BiTaO4 (P2/c) by SevenNet-l3i5+D3(BJ) (machine-learned potential) => volume 13 Å³/atom; vs measured: BiTaO4 (Pnna): volume = 13.72 Å³/atom (diffraction)
VAg2 (Immm) by BEEF-vdW (remark: not the ground state; doubtful) => volume 17 Å³/atom
Hf2CN (Pmm2) by PET-OMat-S (machine-learned potential) => volume 12 Å³/atom
Au4Al5 (P-1) by BEEF-vdW => volume 17 Å³/atom
Ba3RhC3N3 (P6_3/m), at a pressure of 6 GPa by CHGNet 0.3.0 (machine-learned potential) => volume 18 Å³/atom
Au2AlGaSSe3 (P1) by r2SCAN meta-GGA => volume 24 Å³/atom
Au3Ni4In2 (C2/m), (001) biaxial strain, ε = +1% by DFT (PBEsol) => volume 15 Å³/atom
NbCu2 (Immm) by MS-PBEl => volume 14 Å³/atom